First-principles data

- CdZn4O5 [Cm]: HSE06@PBE calculated Eg^dir 1.985 eV
- CdIn2Se2Te2 [C2], -3% uniaxial strain parallel to [100]: DFT-HSE06 calculated Eg^dir 1.100 eV
- InGa2BN4 [P3m1]: HSE06@PBE calculated Eg^dir 2.032 eV
- lutetium(III) fluoride [P-3m1], -2.4% uniaxial strain parallel to [0001]: GW (G0W0@PBE) (remark: doubtful) calculated Eg^dir 7.397 eV
- Pb3SnTi2O9 [P4mm], -1.5% biaxial strain in the (001) plane, other dimensions held: HSE03 calculated Eg^dir 3.159 eV
- LuScTa2O8 [Cm]: DFT-r2SCAN calculated Eg^dir 4.566 eV
- Ta2O5 [C2/m], -0.5% biaxial strain in the (001) plane: HSE06@PBE calculated Eg^dir 3.901 eV [observed: unstrained Ta2O5 (Amm2): band gap 4.0 eV (powder, diffuse reflectance)]
- BaSnZr2O6 [P4/mmm]: HSE06@PBE calculated Eg^dir 4.289 eV